First-principles data

* FeSr₂AsO₆ (space group I4/m), ferromagnetically ordered: LDA net magnetic moment μ 0.5 μ_B/atom
* ordered LaAuAl₀.₅In₀.₅Ga₂ (space group Pmm2): PBEsol Debye temperature derived from elastic moduli 269.4 K
* CrMo₂NbN₄ (space group P3m1): LDA (remark: doubtful: it includes the strain energy of another functional's geometry) E_f -1.0 eV/atom
* montroydite (HgO) (space group Pnma), -2.4% biaxial strain in the (010) plane: GLLB-SC (remark: doubtful) harmonic average of the effective mass of holes over crystal directions 1.483 m_0
* Ag₂AuMg₃ (space group P4/mmm): M06-SX DOS near EF (about ±0.2 eV) 0.210 states/eV per atom
* ZrSn4S7Se3 (space group P3m1): r2SCAN+rVV10 unit cell dimension a 3.709 angstrom, length of lattice vector c 30.08 angstrom, density ρ 4.759 g/cm3, mean nearest-neighbour distance 2.603 angstrom
* CoCaSr₂S₆ (space group P2₁/c): r2SCAN+rVV10 volume per atom 22 Å3/atom
* In5P2As3 (space group I-4m2): PET-OMat-S (machine-learned potential) min. optical phonon freq. at Γ (imag. as negative) 44.72 cm^-1
* NbTi2Si3C6 (space group P3m1): PET-OMat-S (machine-learned potential) min. optical phonon freq. at Γ (imag. as negative) 61.07 cm^-1
* Ti3W2Rh (space group I4/mmm), I4/mmm order with 56% unlike pairs: OFR2 (remark: doubtful: it includes the strain energy of another functional's geometry) energy relative to the ordered P4/mmm structure 1.137 meV/atom
* BiHf₂Sb₃ (space group Fmm2): PBEsol DOS near EF (about ±0.2 eV) 0.278 states/eV per atom
* cinnabar (HgS) (space group P3221): r2SCAN+D3(BJ) (remark: doubtful) unit cell dimension a 4.184 angstrom [experimental value: a = 4.146, c = 9.494 Å (α, cinnabar)]
* MnSO4 (space group Cmcm): HSE06 calculated band gap 4.8 eV
* Sr₂N (space group R3̄m): r2SCAN+D3(BJ) (remark: without LO-TO splitting) highest phonon wavenumber at q = 0 (without LO–TO splitting) 375 cm^-1
* AlY₃Mg₂ (space group P3̄m1): PBEsol (remark: without LO-TO splitting) highest phonon wavenumber at q = 0 (without LO–TO splitting) 242 cm^-1
* GdNiO2 (space group P4/mmm): PBEsol E_f -2.2 eV/atom
* ordered Mo₀.₂₅W₀.₇₅S₁.₇₅Te₀.₂₅ (space group P3m1): r2SCAN+D3(BJ) volume per atom 19 Å3/atom
* InZnY₂ (space group Imm2): BEEF-vdW DOS near EF (about ±0.2 eV) 0.897 states/eV per atom, avg. Fermi velocity vF 2.666 10⁵ m/s, ΔE relative to P4/mmm 102.7 meV/atom
* oxammite (C₂H₁₀N₂O₅), pressurized to 2 GPa: r2SCAN+D3(BJ) (remark: doubtful: two programs disagree under rVV10) length of lattice vector c 3.453 angstrom [experimental value: C2H10N2O5 (P21212): a = 8.027, b = 10.298, c = 3.816 Å (diffraction, on the paper's own axes)]
* Y4Li4Se3STe4 (space group Pm): PET-MAD-S 1.6 (machine-learned potential) min. optical phonon freq. at Γ (imag. as negative) 40.37 cm^-1
* Zr2RuPt3Si4 (space group P-4m2), at 15 GPa: HSE06 calculated band gap 0.0 eV
* Co₃Pd (space group P6̄m2): LDA DOS near EF (about ±0.2 eV) 1.008 states/eV per atom, avg. Fermi velocity vF 2.999 10⁵ m/s, spin polarisation near the Fermi level -64.35 %, largest local spin magnetic moment μ_spin 1.720 μB
* BeCd₃S₃Se (space group P4/mmm): SOGGA reflectance at 589 nm 33.03 %, refractive index at 589 nm 3.697, extinction coefficient k at 589 nm 0.142, refractive index at 193 nm 1.229, extinction coefficient k at 193 nm 1.963
* ordered Hg₀.₃₇₅Zn₀.₆₂₅S₀.₇₅Se₀.₂₅ (space group P3m1), biaxially strained by +0.8% in the (0001) plane: HSE06 calculated band gap 0.8 eV